{"compound": "Pb2Ru", "space_group": "I4/mcm", "system": "P = 4.5 GPa", "method": "HSE06", "density of states within about 0.2 eV of the Fermi level [states/eV per atom]": 0.502}
{"compound": "AlNi2Mo", "space_group": "P4/mmm", "system": "+4.5% [110]/[001] shear strain", "method": "SCAN", "density of states within about 0.2 eV of the Fermi level [states/eV per atom]": 0.764, "mean Fermi velocity [10⁵ m/s]": 3.684}
{"compound": "B8 BaO", "method": "HSE06", "calculated band gap [eV]": 3.77, "measured": "BaO (Fm-3m): band gap = 3.95 eV"}
{"compound": "BTaO4", "space_group": "F-43m", "method": "PBEsol", "volume [Å³ per atom]": 18.3, "measured": "BTaO4 (I41/amd): volume = 8.82 Å³/atom (diffraction)"}